First-principles data

With GGA-PBEsol, we obtain for hP12-tungsten diboride (P63/mmc) a bulk modulus of 338 GPa. Measurements on it find a bulk modulus of 349 GPa (powder, ultrasonic).

Calculations on Sc2Ba2O5 (P21/c) with SevenNet-l3i5 (machine-learned potential) yield a bulk modulus of 59 GPa.

Calculations on SnGaIr2Fe4 (P-4m2) with PET-OMat-S (machine-learned potential) yield a bulk modulus of 178 GPa.

With SevenNet-l3i5 (machine-learned potential), we obtain for BeSiSb2 (Amm2) a bulk modulus of 61 GPa.

Calculations on ZnNi6Ge (P-6m2) with MACE-MPA-0 (machine-learned potential) yield a bulk modulus of 170 GPa.

Calculations on CuHgTlTe3 (Cm) with LDA yield a bulk modulus of 48 GPa.

With PET-OMat-S (machine-learned potential), we obtain for FePt2Ni4 (C2/m) a bulk modulus of 187 GPa.

With PET-OMAD-S (machine-learned potential), we obtain for TiZr2Ru4Ge2Si2 (Immm) a bulk modulus of 185 GPa.

Calculations on ordered SrZnIn0.5Ga2.5 (C2) with PET-OMat-S (machine-learned potential) yield a bulk modulus of 42 GPa.

Calculations on CuSrGe (P63/mmc) with GGA-PBEsol yield a bulk modulus of 59 GPa.

Calculations on scheelite-type calcium molybdate (I41/a) with vdW-DF3-opt1 yield a bulk modulus of 87 GPa. In experiments on it, the bulk modulus is 81.5 GPa (scheelite, 298 K, isothermal, K' fixed at 4, high-pressure X-ray diffraction).

Calculations on AgSbS (Pnma) with GGA-PBEsol yield a bulk modulus of 51 GPa.

With SevenNet-0 (machine-learned potential), we obtain for CuIrWTi (Pm) (remark: doubtful: it relaxed to a cell whose proportions differ from the given one's by over 8%) a bulk modulus of 248 GPa.

With PET-OMat-S (machine-learned potential), we obtain for AlB6As7 (R3) a bulk modulus of 114 GPa.

With GGA-PBEsol, we obtain for Au4Rh (Immm) a bulk modulus of 193 GPa.

With MACE-MPA-0 (machine-learned potential), we obtain for USnS (P4/nmm) a bulk modulus of 71 GPa.

Calculations on Pb2Ir (Fm-3m) with BLYP yield a bulk modulus of 66 GPa.

Calculations on LaYRe2CSi2 (Cm) with PET-OMat-S (machine-learned potential) yield a bulk modulus of 119 GPa.

With MACE-MPA-0 (machine-learned potential), we obtain for GaCuZn2Se4 (Amm2) a bulk modulus of 52 GPa.

Calculations on TiCoNiAl (P4222) with GGA-PBEsol yield a bulk modulus of 184 GPa.

Calculations on Al6SbAs5 (R3) with GGA-PBEsol yield a bulk modulus of 68 GPa.

With MEAM (force field), we obtain for Mn2Ni3 (R-3m) a bulk modulus of 161 GPa.

Calculations on RuNiLaGe2 (I-4m2) with GGA-PBEsol yield a bulk modulus of 125 GPa.

Calculations on HfAg2Rb2S4 (C222) with r²SCAN yield a bulk modulus of 25 GPa.